β-molybdic anhydride by r²SCAN => phonon cut-off frequency ν_max 1031 cm⁻¹, DOS-weighted average phonon frequency ω_av 407 cm⁻¹, Debye temperature θ_D from the average phonon frequency 781 K, maximum phonon gap width Δω_max 23 cm⁻¹, ZPVE 75.7 meV atom⁻¹, specific isochoric heat capacity c_v at T = 298 K 0.501 J/g·K; vs measured: MoO3 (Pnma): Debye temperature 340 K (calorimetric, specific heat)
SrGaGeH (P3m1, no. 156) by r²SCAN => phonon cut-off frequency ν_max 1310 cm⁻¹, highest LO phonon frequency at Γ 1294 cm⁻¹, DOS-weighted average phonon frequency ω_av 354 cm⁻¹, Debye temperature θ_D from the average phonon frequency 680 K, maximum phonon gap width Δω_max 583 cm⁻¹, ZPVE 65.9 meV atom⁻¹
Gd2WO6 (P212121) by r²SCAN => phonon cut-off frequency ν_max 838 cm⁻¹, highest LO phonon frequency at Γ 838 cm⁻¹, DOS-weighted average phonon frequency ω_av 342 cm⁻¹, Debye temperature θ_D from the average phonon frequency 656 K, maximum phonon gap width Δω_max 71 cm⁻¹, ZPVE 63.6 meV atom⁻¹
Sr₂AuO₃ (Immm, no. 71) by r²SCAN (remark: has imaginary modes; may be too low, without LO-TO splitting) => phonon cut-off frequency ν_max 589 cm⁻¹
GaCr(BO3)2 (R-3) by r2SCAN+U => phonon cut-off frequency ν_max 1387 cm⁻¹, highest LO phonon frequency at Γ 1387 cm⁻¹, DOS-weighted average phonon frequency ω_av 570 cm⁻¹, Debye temperature θ_D from the average phonon frequency 1093 K, maximum phonon gap width Δω_max 283 cm⁻¹, ZPVE 106.0 meV atom⁻¹
MnPtAsO₆ (C2/c, no. 15) by r2SCAN+U (remark: may be too low, without LO-TO splitting) => phonon cut-off frequency ν_max 690 cm⁻¹
YbGa₄ (C2/m, no. 12) by r²SCAN => phonon cut-off frequency ν_max 263 cm⁻¹, DOS-weighted average phonon frequency ω_av 127 cm⁻¹, Debye temperature θ_D from the average phonon frequency 243 K, maximum phonon gap width Δω_max 43 cm⁻¹, ZPVE 23.6 meV atom⁻¹, specific isochoric heat capacity c_v at T = 298 K 0.265 J/g·K
TiW₇ (Im3̄m, no. 229) by r²SCAN => phonon cut-off frequency ν_max 316 cm⁻¹, DOS-weighted average phonon frequency ω_av 177 cm⁻¹, Debye temperature θ_D from the average phonon frequency 340 K, maximum phonon gap width Δω_max 75 cm⁻¹, ZPVE 32.9 meV atom⁻¹, specific isochoric heat capacity c_v at T = 298 K 0.140 J/g·K
Ge₃Sb₄O₁₂ (I4̄3d, no. 220) by r²SCAN => phonon cut-off frequency ν_max 858 cm⁻¹, highest LO phonon frequency at Γ 857 cm⁻¹, DOS-weighted average phonon frequency ω_av 354 cm⁻¹, Debye temperature θ_D from the average phonon frequency 679 K, maximum phonon gap width Δω_max 257 cm⁻¹, ZPVE 65.8 meV atom⁻¹
Ag₂Cr₃SbS₈ (R3̄m, no. 166) by r²SCAN (remark: may be too low, without LO-TO splitting) => phonon cut-off frequency ν_max 380 cm⁻¹
tetragonal spinel Cu₂GeO₄ by r²SCAN => phonon cut-off frequency ν_max 784 cm⁻¹, DOS-weighted average phonon frequency ω_av 368 cm⁻¹, Debye temperature θ_D from the average phonon frequency 705 K, maximum phonon gap width Δω_max 103 cm⁻¹, ZPVE 68.4 meV atom⁻¹, specific isochoric heat capacity c_v at T = 298 K 0.499 J/g·K
bismuth copper oxysulfide (P4/nmm, no. 129) by r²SCAN => phonon cut-off frequency ν_max 518 cm⁻¹, highest LO phonon frequency at Γ 517 cm⁻¹, DOS-weighted average phonon frequency ω_av 189 cm⁻¹, Debye temperature θ_D from the average phonon frequency 362 K, maximum phonon gap width Δω_max 0 cm⁻¹, ZPVE 35.1 meV atom⁻¹
PtIn (C2/m) by r²SCAN => phonon cut-off frequency ν_max 214 cm⁻¹, DOS-weighted average phonon frequency ω_av 110 cm⁻¹, Debye temperature θ_D from the average phonon frequency 210 K, maximum phonon gap width Δω_max 13 cm⁻¹, ZPVE 20.4 meV atom⁻¹, specific isochoric heat capacity c_v at T = 298 K 0.157 J/g·K
beryllium orthosilicate (R3̄, no. 148) by r²SCAN => phonon cut-off frequency ν_max 1122 cm⁻¹, highest LO phonon frequency at Γ 1122 cm⁻¹, DOS-weighted average phonon frequency ω_av 598 cm⁻¹, Debye temperature θ_D from the average phonon frequency 1148 K, maximum phonon gap width Δω_max 32 cm⁻¹, ZPVE 111.3 meV atom⁻¹; vs measured: Debye temperature 939 K (calorimetric, low-temperature heat capacity)
Sm3WO6(BO3) (P63) by r²SCAN => phonon cut-off frequency ν_max 1362 cm⁻¹, highest LO phonon frequency at Γ 1362 cm⁻¹, DOS-weighted average phonon frequency ω_av 406 cm⁻¹, Debye temperature θ_D from the average phonon frequency 778 K, maximum phonon gap width Δω_max 322 cm⁻¹, ZPVE 75.4 meV atom⁻¹
AlSiCN (P3m1, no. 156) by r²SCAN => phonon cut-off frequency ν_max 981 cm⁻¹, highest LO phonon frequency at Γ 981 cm⁻¹, DOS-weighted average phonon frequency ω_av 565 cm⁻¹, Debye temperature θ_D from the average phonon frequency 1084 K, maximum phonon gap width Δω_max 41 cm⁻¹, ZPVE 105.1 meV atom⁻¹
MnCrAsO6 (P42nm) by r2SCAN+U => phonon cut-off frequency ν_max 824 cm⁻¹, DOS-weighted average phonon frequency ω_av 451 cm⁻¹, Debye temperature θ_D from the average phonon frequency 865 K, maximum phonon gap width Δω_max 69 cm⁻¹, ZPVE 83.9 meV atom⁻¹, specific isochoric heat capacity c_v at T = 298 K 0.547 J/g·K
TiMnCoSn (F4̄3m, no. 216) by r²SCAN => phonon cut-off frequency ν_max 245 cm⁻¹, DOS-weighted average phonon frequency ω_av 158 cm⁻¹, Debye temperature θ_D from the average phonon frequency 303 K, maximum phonon gap width Δω_max 11 cm⁻¹, ZPVE 29.4 meV atom⁻¹, specific isochoric heat capacity c_v at T = 298 K 0.337 J/g·K
neodymium oxycyanamide (P3̄m1, no. 164) by r²SCAN => phonon cut-off frequency ν_max 2205 cm⁻¹, highest LO phonon frequency at Γ 2204 cm⁻¹, DOS-weighted average phonon frequency ω_av 436 cm⁻¹, Debye temperature θ_D from the average phonon frequency 837 K, maximum phonon gap width Δω_max 716 cm⁻¹, ZPVE 81.1 meV atom⁻¹
CuInGeSe4 (I-4) by r2SCAN+rVV10 => phonon cut-off frequency ν_max 282 cm⁻¹, highest LO phonon frequency at Γ 282 cm⁻¹, DOS-weighted average phonon frequency ω_av 149 cm⁻¹, Debye temperature θ_D from the average phonon frequency 286 K, maximum phonon gap width Δω_max 17 cm⁻¹, ZPVE 27.7 meV atom⁻¹
SbAs2P (Pm) by r2SCAN+rVV10 (remark: may be too low, without LO-TO splitting) => phonon cut-off frequency ν_max 330 cm⁻¹
ordered NiSe₀.₅S₀.₅ (Cmm2, no. 35) by r²SCAN => phonon cut-off frequency ν_max 340 cm⁻¹, DOS-weighted average phonon frequency ω_av 194 cm⁻¹, Debye temperature θ_D from the average phonon frequency 372 K, maximum phonon gap width Δω_max 38 cm⁻¹, ZPVE 36.0 meV atom⁻¹, specific isochoric heat capacity c_v at T = 298 K 0.400 J/g·K
RhSi (Pnma) by r²SCAN (remark: may be too low, without LO-TO splitting) => phonon cut-off frequency ν_max 438 cm⁻¹
SrSb₂F₁₂ (P1̄, no. 2) by r2SCAN+rVV10 => phonon cut-off frequency ν_max 725 cm⁻¹, highest LO phonon frequency at Γ 725 cm⁻¹, DOS-weighted average phonon frequency ω_av 303 cm⁻¹, Debye temperature θ_D from the average phonon frequency 581 K, maximum phonon gap width Δω_max 152 cm⁻¹, ZPVE 56.3 meV atom⁻¹